{"compound": "monoclinic ordered Cs₂Si₀.₅Ge₀.₅S₃", "space_group": "Cm", "method": "HSE06", "calculated band gap [eV]": 3.66}
{"compound": "tetragonal strontium cadmium sulfide Sr₄CdS₅", "space_group": "I4/mmm", "method": "GW (G₀W₀@PBEsol)", "calculated band gap [eV]": 2.40}
{"compound": "hexagonal cesium scandium sulfide CsScS₂", "space_group": "P6₃/mmc", "system": "ε_[1-100] = -1.5%, uniaxial", "method": "HSE06", "calculated band gap [eV]": 2.58}
{"compound": "BeZnS2", "space_group": "P-4m2", "method": "OFR2", "calculated band gap [eV]": 3.20}
{"compound": "Ag2InGaF6", "space_group": "C2/m", "system": "on the lattice of Ag2AuGaF6", "method": "MGGAC", "calculated band gap [eV]": 0.71}
{"compound": "orthorhombic NbZr₃ intermetallic", "space_group": "Pmm2", "system": "constrained to the HfZr₃ lattice", "method": "rVV10", "calculated band gap [eV]": 0.00}
{"compound": "KBrF2", "space_group": "R-3m", "method": "DD-RSH-CAM", "calculated band gap [eV]": 7.64}
{"compound": "tetragonal SrTiPt₂Ga intermetallic", "space_group": "I-4m2", "system": "(001)-plane biaxial strain: -1.5%", "method": "HISS", "calculated band gap [eV]": 0.00}
{"compound": "triclinic GaAg₂BSSe₃", "space_group": "P1", "method": "HISS", "calculated band gap [eV]": 2.67}
{"compound": "rhombohedral Sc₂RhZn₃ intermetallic", "space_group": "R-3m", "method": "PBEsol+DMFT", "calculated band gap [eV]": 0.00}
{"compound": "LiAgAl2Se4", "space_group": "I-42m", "system": "+1.8% shear strain between [110] and [001]", "method": "WC", "calculated band gap [eV]": 1.43}
{"compound": "TaMoAuPt", "space_group": "Pmmm", "method": "HSE06", "calculated band gap [eV]": 0.00}
{"compound": "rock-salt MgSe", "space_group": "Fm-3m", "method": "LDA", "calculated band gap [eV]": 1.72, "observed": "MgSe (zinc blende, F-43m): band gap = 4.05 eV (300 K)"}
{"compound": "GaSb-I", "system": "(111)-plane biaxial strain: -1.2%", "method": "HSE06", "calculated band gap [eV]": 0.86, "observed": "unstrained GaSb (zincblende, F-43m): band gap = 0.81 eV (4 K)"}
{"compound": "rhombohedral calcium manganese fluoride CaMnF₆", "space_group": "R-3", "system": "ε_[0001] = -4.5%, uniaxial", "method": "HSE06", "calculated band gap [eV]": 5.64}
{"compound": "tetragonal silver cadmium indium sulfide AgCd₂InS₄", "space_group": "I-42m", "system": "(001)-plane biaxial strain: -4.5%", "method": "r2SCAN+D3(BJ)-ATM", "calculated band gap [eV]": 1.11}
{"compound": "trigonal AlGa₅PSb₅", "space_group": "P3m1", "method": "LDA", "calculated band gap [eV]": 0.00}
{"compound": "Ca2PdIn", "space_group": "P4/mmm", "method": "LDA (VWN)", "calculated band gap [eV]": 0.00}
{"compound": "LaPtGe", "space_group": "I41md", "method": "HSE06", "calculated band gap [eV]": 0.00, "observed": "band gap = 0 eV (tI12 (LaPtSi type), a metal, no gap)"}
{"compound": "rhombohedral MoNbCN", "space_group": "R3m", "system": "constrained to the NbZrCN lattice", "method": "HSE06", "calculated band gap [eV]": 0.00}
{"compound": "rhombohedral In₂Al₃AsBi₄", "space_group": "R3m", "method": "HSE06", "calculated band gap [eV]": 0.00}
{"compound": "monoclinic HgNa₂SiS₃Te", "space_group": "Cm", "method": "HSE06", "calculated band gap [eV]": 1.69}
{"compound": "hexagonal tungsten phosphide WP", "space_group": "P6₃/mmc", "system": "NiAs-type input structure", "method": "rSCAN", "calculated band gap [eV]": 0.00, "observed": "WP (B31, Pnma): band gap = 0 eV (a metal, no gap)"}
{"compound": "rhombohedral SnGe₂C", "space_group": "R3m", "system": "at 6 GPa", "method": "HSE06", "calculated band gap [eV]": 0.00}